MnFe5 (P2/m, No. 10)
functional: DFT (PBEsol)
volume: 10.8 Å³ per atom

chalcopyrite copper gallium selenide
functional: DFT (PBEsol)
volume: 21.5 Å³ per atom
lab value: volume = 21.76 Å³/atom (293 K, diffraction)